Computed values

Formula, Space group, System, Functional, Result, experiment
NaScCdCl6, P3, -, DD-RSH-CAM, theoretical min. direct gap 5.504 eV, -
Mn₂SnSe₄, Cmmm, -, HSE06, theoretical min. direct gap 1.323 eV; largest atomic spin magnetic moment 4.581 Bohr magnetons, -
ZnAlPSe, R3m, "+2.4% (0001) biaxial strain, out-of-plane dimension fixed", r²SCAN0, theoretical min. direct gap 3.785 eV, -
Ca₃STe₂, P-3m1, -, evGW0@r²SCAN, theoretical min. direct gap 4.037 eV, -
Cs2AlF5, P4/mmm, -, SCAN, theoretical min. direct gap 6.802 eV, -
ilmenite-type ZnSnO₃, R-3, -, evGW@r²SCAN, theoretical min. direct gap 4.181 eV, "optical gap 3.7 eV (at an unstated temperature, by optical absorption)"
GaAl₂As₃, P31m, -, DD-r²SCANH, theoretical min. direct gap 2.091 eV, -
10H-SiC, P3m1, +1% uniaxial strain along [0001], HSE06, theoretical min. direct gap 4.143 eV, "unstrained SiC (cubic, F-43m): smallest direct gap 6.0 eV (300 K)"
CuAgGe₂N₂O₂, Pm, -, HSE06, theoretical min. direct gap 2.805 eV, -
Mg₃ZnO₄, Cmmm, under biaxial strain of +1% in the (001) plane, SCAN+rVV10, theoretical min. direct gap 4.142 eV, -
Cu₂GaBS₄, I-4, uniaxially strained by +3% along [100], r2SCAN, theoretical min. direct gap 2.109 eV, -
HfSeTe, P3m1, -, HSE12s, theoretical min. direct gap 1.338 eV, -